| Compound | Symmetry | System | Theory | Remark | Result | observed |
|---|---|---|---|---|---|---|
| Au-Cu-Sn compound AuCu2Sn3 | R-3 | - | PBEsol | without LO-TO splitting | maximum zone-center phonon frequency (no LO-TO splitting) 217 1/cm | - |
| SrZnBiH (strontium zinc bismuth hydride) | P3m1 | (11-20) surface plane, 13.5 Å thick | LDA | - | ionization potential 4.50 eV | - |
| B1 La1 S3 | P2_1/m | - | PBEsol | - | transverse acoustic velocity vT in polycrystalline form 2.095 km s⁻¹; Debye temperature from elastic wave velocities 254.1 K | - |
| Nb-Ir compound Nb3Ir | Pm-3n | cobalt incorporated on the niobium sublattice (CoNb), sublattice concentration 1/24 | r²SCAN+rVV10 | - | ΔE_sub 1.38 eV | - |
| Mg-La-Pd compound Mg3La2Pd2 | C2/m | (100) surface plane, 4.8 Å thick | PBEsol | - | γ_surf 1.06 J/m^2 | - |
| Ba4 Ge1 P1 | P4/mmm | arsenic incorporated on the phosphorus sublattice (AsP), sublattice concentration 1/4 | HSE12s | - | density of states within about 0.4 eV of the Fermi energy 0.492 states/eV per atom | - |
| Cd2 Ge1 Se4 | Fmm2 | - | HSEsol | - | absorption edge at α = 10 μm⁻¹ 3.053 eV; reflectance R at λ = 589 nm 21.58 %; real part of the complex refractive index at 589 nm 2.735; optical extinction coefficient at a wavelength of 589 nm 0.003; real part of the complex refractive index at 193 nm 1.998; optical extinction coefficient at a wavelength of 193 nm 1.651 | - |
| Pt2SeS3 | P-3m1 | - | SCAN+rVV10 | - | formation energy referenced to the P-3m1 phases of PtS2 and PtSe2 3.148 meV atom⁻¹ | - |
| La2Ni2Ga | C2/c | (010) surface, 11.0 Å film | HSE12 | - | workfunction 2.96 eV | - |
| Cs2InCrCl6 | Fm-3m | - | HISS | not the ground state | theoretical electronic band gap 2.64 eV | - |
| Mn-Co-Zn compound MnCo5Zn2 | I4/mmm | - | r2SCAN | - | magnetization M 1.37 μB per atom | - |
| ScGe2 | Cmcm | (001) surface, 9.4 Å film | HSE06 | - | theoretical electronic band gap 0.00 eV | bulk ScGe2 (Cmcm): band gap 0 eV (a metal, no gap) |
| Br1 Cl2 Rb1 Sr1 | P4/mbm | - | PET-OMAD-S (machine-learned potential) | - | formation energy per atom -2.24 eV/atom | - |
| TaSi2 (tantalum silicide) | P3_212 | lithium incorporated on the tantalum sublattice (LiTa), sublattice concentration 1/9 | r²SCAN+rVV10 | - | ΔE_sub 2.45 eV | - |
| Nb-Mn-Al compound Nb4Mn5Al | P4/mmm | (110) surface plane, 8.6 Å thick | r2SCAN | - | density of states within about 0.2 eV of the Fermi energy 0.727 states/eV per atom; spin polarization around the Fermi energy -33.82 %; highest spin moment of any atom 2.878 μ_B | - |
| As2 S1 Se2 | C2/m | iodine incorporated on the selenium sublattice (ISe) (3-fold site), sublattice concentration 1/12 | TM | - | theoretical HOMO-LUMO gap 0.000 eV | - |
| Ag2 Cr2 S6 Si1 | C2/m | (010) surface plane, 15.4 Å thick | r²SCAN+rVV10 | not the ground state; doubtful: it includes the strain energy of another functional's geometry | γ_surf 0.90 J/m^2 | - |
| Mg3MoN4 (magnesium molybdenum nitride) | Pmn2_1 | sulfur incorporated on the nitrogen sublattice (SN) (site 3 of 3), sublattice concentration 1/16 | HSE06 | - | theoretical widest band gap in the vicinity of the Fermi level 2.257 eV; theoretical HOMO-LUMO gap 1.608 eV; net μ_spin per cell 1 μ_B; highest spin moment of any atom 0.704 μ_B | - |
| Co-Cu-Sn compound CoCuSn2 | P-6m2 | (11-20) surface plane, 6.0 Å thick | HSE12s | doubtful: it includes the strain energy of another functional's geometry | γ_surf 0.00 J/m^2 | - |
| ordered AgAlS0.5Te1.5 | P1 | - | EV93 | - | CBM effective mass 0.19 m_e | - |
| Mg-Y-Cu compound Mg11YCu | C2/m | neutral copper on the magnesium site (CuMg) (next to 1 Cu, 12 Mg and 1 Y), 52-atom supercell, elemental reference states | PBEsol | - | defect formation enthalpy ΔHf 0.46 eV | - |
| Al1 B1 Ga1 P3 | P3m1 | - | r²SCAN+SOC | - | theoretical widest band gap in the vicinity of the Fermi level 1.222 eV; theoretical HOMO-LUMO gap 1.222 eV | - |
| Pd7SnSb2 (palladium tin antimonide) | I4/mmm | - | SOGGA | - | density of states within about 0.4 eV of the Fermi energy 0.365 states/eV per atom | - |
| Pd-Ag-Zn-In compound PdAgZnIn | F-43m | - | PBEsol | - | V/N 16.3 Å^3/atom | - |